First-principles data

MgNbVO$_{2}$F$_{8}$ (Cm), +2.4% uniaxial strain along [100]
functional: DD-PBE0
calculated E$_{g}$: 7.66 eV

MgAgAl$_{4}$ (C2/m), +0.8% biaxial strain in the (001) plane
functional: PET-OMat-S (machine-learned potential)
remark: without LO-TO splitting
highest-frequency Γ mode without LO–TO splitting: 302 cm^-1

V$_{3}$Mo$_{5}$ (P4/mmm)
functional: GGA-PBEsol
minimum optical phonon frequency ω$_{min}$ at the Γ point (imaginary modes negative): 70.19 cm^-1

Hf2Te3Se (Cm)
functional: MS2
remark: doubtful: it includes the strain energy of another functional's geometry
formation energy from the elements: -0.96 eV atom⁻¹

Ta$_{3}$Ni (P4/mmm)
functional: OFR2
volume: 16.0 Å³ per atom

fcc Ir (Fm-3m)
functional: DFT-LDA
volume: 13.8 Å³ per atom
observed: volume 14.15 Å³/atom (diffraction)

H$_{4}$SnNI$_{3}$ (R3)
functional: GGA-PBEsol
volume: 25.7 Å³ per atom

Hf$_{5}$Pt$_{3}$ (P$\bar{4}$m2)
functional: HSE
elastic tensor component C$_{33}$: 348.0 GPa
elastic tensor component C$_{44}$: 58.63 GPa
Poisson's ratio (Hill): 0.321
longitudinal wave velocity of the polycrystalline aggregate: 3.951 km s⁻¹
transverse wave speed c$_{T}$ in a polycrystalline solid: 2.030 km s⁻¹
θ$_{D}$^el: 255.3 K